First-principles data

* post-perovskite MgGeO3 (Cmcm): DD-r2SCANH calculated widest gap in the density of states around E_F 5.990 eV, calculated HOMO-LUMO energy gap ΔE_HL 5.990 eV [measured: MgGeO3 (Pbca): optical gap = 5.68 eV (polycrystal, 295 K, diffuse reflectance)]
* RbGaCr₂O₈ (No. 12), Nb at the Cr position (Nb_Cr), 1 out of 6: DSH (remark: doubtful) calculated widest gap in the density of states around E_F 4.795 eV
* Zn₃S₂Se (No. 6): mBJ calculated widest gap in the density of states around E_F 3.194 eV, calculated HOMO-LUMO energy gap ΔE_HL 3.194 eV
* Sb₂STe₂, Bi at the Te position (Bi_Te) (site 1 of 4) in a sheet, 1 out of 8: hybrid DFT (HSE06) calculated widest gap in the density of states around E_F 0.817 eV, calculated HOMO-LUMO energy gap ΔE_HL 0.000 eV